{"formula": "RuCo2IrRh2Al6", "sg": "#25", "case": "17% unlike-species pairs, Pmm2 ordering", "xc": "MACE-MPA-0 (machine-learned potential)", "volume [Å³ per atom]": 12.9}
{"formula": "ZrTi3Se12", "sg": "#8", "case": "-0.5% strain applied along the [100] axis", "xc": "rev-vdW-DF2", "volume [Å³ per atom]": 21.7}
{"formula": "Zr2CrMnCo2", "sg": "#63", "xc": "HSE06 hybrid DFT", "remark": "doubtful: the cell isn't fully relaxed", "volume [Å³ per atom]": 16.7}
{"formula": "Hg2Cd3Se3Te2", "sg": "R3m", "xc": "r2SCAN meta-GGA", "volume [Å³ per atom]": 31.6}
{"formula": "BeAg2SnTe4", "sg": "#42", "xc": "DFT (PBEsol)", "volume [Å³ per atom]": 29.3}
{"formula": "MoGa6", "sg": "Fm-3m", "xc": "PET-OMat-S (machine-learned potential)", "volume [Å³ per atom]": 17.2}
{"formula": "Li3AcSb2", "sg": "#164", "xc": "SevenNet-l3i5 (machine-learned potential)", "volume [Å³ per atom]": 24.9}
{"formula": "CdSn2Se2Te", "sg": "#139", "xc": "PET-OMat-S (machine-learned potential)", "volume [Å³ per atom]": 28.3}
{"formula": "TiCu2Al", "sg": "#123", "experiment": "TiCu2Al (Fm-3m): volume = 13.66 Å³/atom (diffraction)", "xc": "EAM (force field)", "remark": "doubtful: it relaxed to a cell whose proportions differ from the given one's by over 8%", "volume [Å³ per atom]": 14.7}
{"formula": "BiAs5Se6Te3", "sg": "#156", "xc": "rev-vdW-DF2", "volume [Å³ per atom]": 25.5}
{"formula": "PtCo3Al", "sg": "Imm2", "xc": "DFT (PBEsol)", "volume [Å³ per atom]": 12.0}
{"formula": "Ta4Co7Ag", "sg": "R-3m", "xc": "EAM (force field)", "volume [Å³ per atom]": 13.7}
{"formula": "Cd2Zn3S2Te3", "sg": "#160", "case": "ε_biax = -1% in the (0001) plane", "xc": "r2SCAN meta-GGA", "volume [Å³ per atom]": 26.9}
{"formula": "Cd3Hg3Se2Te4", "sg": "#8", "xc": "DFT (PBEsol)", "volume [Å³ per atom]": 32.2}
{"formula": "Fe5CoPd3Pt", "sg": "#25", "xc": "MACE-MPA-0 (machine-learned potential)", "volume [Å³ per atom]": 13.6}
{"formula": "Sn2Si5C4Ge3", "sg": "#160", "case": "under 0.5 GPa pressure", "xc": "r²SCAN+rVV10", "volume [Å³ per atom]": 16.4}
{"formula": "B1 cadmium(II) oxide", "case": "ε_biax = +2% in the (001) plane", "experiment": "unstrained CdO (Fm-3m): volume = 12.95 Å³/atom (diffraction)", "xc": "r2SCAN meta-GGA", "volume [Å³ per atom]": 13.5}
{"formula": "TiVCo4", "sg": "#216", "xc": "r2SCAN meta-GGA", "volume [Å³ per atom]": 12.2}
{"formula": "Li14MnCuO9", "sg": "#143", "case": "ε_biax = +3% in the (0001) plane", "xc": "DFT (PBEsol)", "volume [Å³ per atom]": 9.4}
{"formula": "C4H5NO3", "sg": "#19", "case": "under 4 GPa pressure", "experiment": "C4H5NO3 (P212121) at ambient pressure: volume = 9.41 Å³/atom (133 K, diffraction)", "xc": "rVV10", "volume [Å³ per atom]": 7.7}
{"formula": "Ta7TiAu4", "sg": "I4mm", "xc": "PET-OMat-S (machine-learned potential)", "volume [Å³ per atom]": 17.8}
{"formula": "Zr3AlSe", "sg": "#63", "xc": "r2SCAN meta-GGA", "volume [Å³ per atom]": 21.5}
{"formula": "cadmium selenate (CdSeO4)", "sg": "#63", "xc": "HSE06 hybrid DFT", "volume [Å³ per atom]": 14.7}
{"formula": "C14H8Fe2N6O4S4", "sg": "#2", "case": "under 6 GPa pressure", "experiment": "C14H8Fe2N6O4S4 (P-1) at ambient pressure: volume = 12.81 Å³/atom (273 K, diffraction)", "xc": "r²SCAN+D3(BJ)", "volume [Å³ per atom]": 10.0}
{"formula": "HoSeH", "sg": "#187", "xc": "PET-OMat-S (machine-learned potential)", "remark": "not the ground state", "volume [Å³ per atom]": 16.5}
{"formula": "HfTi2PdNi3P4", "sg": "#6", "xc": "DFT (PBEsol)", "volume [Å³ per atom]": 13.9}
{"formula": "Cu4MnTe3Se", "sg": "Cm", "xc": "DFT (PBEsol)", "volume [Å³ per atom]": 21.4}
{"formula": "Ba2Zn2As2O", "sg": "#139", "xc": "MACE-MPA-0 (machine-learned potential)", "volume [Å³ per atom]": 23.6}
{"formula": "InGa5P2Bi4", "sg": "#156", "xc": "DFT (PBEsol)", "volume [Å³ per atom]": 28.4}
{"formula": "CdZn3O4", "sg": "P-4m2", "case": "-2.25% biaxial strain in the (001) plane", "xc": "DFT-LDA", "volume [Å³ per atom]": 12.2}
{"formula": "Ge2Si2C", "sg": "#44", "xc": "GFN1-xTB (tight binding)", "volume [Å³ per atom]": 18.4}
{"formula": "Ba2La2Cu2Se3S3", "sg": "#6", "xc": "PET-MAD-S 1.6+D3(BJ) (machine-learned potential)", "volume [Å³ per atom]": 27.3}